First-principles data

Formula, Symmetry, System, measured, Method, Remark, Result
Ba₃In₂O₆, #139, "biaxial ε_∥ = -1.6%, (100) plane", -, DFT-PBEsol, -, elastic strain energy 3.721 meV/atom; average of the two in-plane principal stresses (tension taken as positive) -2.123 GPa
MgGe₂O₃, #99, -, -, rev-vdW-DF2, -, enthalpy of formation -1.61 eV atom⁻¹
KAs4O6I, P6/mmm, +0.5% biaxial strain in the (0001) plane, unstrained KAs4O6I (P6/mmm): volume 18.35 Å³/atom (diffraction), DFT-PBEsol, -, volume per atom 18.6 Å³/atom
CuTaSe₃, #38, -, -, DFT-PBE, doubtful: it includes the strain energy of another functional's geometry, enthalpy of formation -0.23 eV atom⁻¹